Computed values

Sc₂CI₂ in R3̄m, rhombohedral, R3̄m before relaxation by r²SCAN+D3(BJ) -> enthalpy of formation -1.28 eV per atom
RbAgC2N2 in R-3m by r2SCAN meta-GGA -> m_e* 0.91 m_0
Sr2RuCuZn6 in C2/m by r2SCAN meta-GGA -> mean atomic volume 20.5 Å³/atom
Mo6IrRh in Pm-3 by HSE06 hybrid DFT -> near-Fermi-level density of states (DOS, window half-width ≈ 0.2 eV) 0.800 states/eV per atom
Ni₂CuSn in Fm3̄m, cubic, uniaxial strain ε = +1% along [110] by optB88-vdW -> mean atomic volume 13.6 Å³/atom [experiment: unstrained Ni2CuSn (Fm-3m): volume = 13.05 Å³/atom (diffraction)]
TiRhAgSn in F4̄3m, cubic by PET-MAD-S 1.6 (machine-learned potential) -> mean atomic volume 16.7 Å³/atom
RbIrF₆ in R3̄m, rhombohedral by r2SCAN meta-GGA -> strong optical absorption onset E_onset at 10 μm⁻¹ 3.271 eV, optical constant k at λ = 589 nm 0.000
Mg₄Au₃Ge in R3̄m, rhombohedral by r2SCAN meta-GGA -> mean atomic volume 17.7 Å³/atom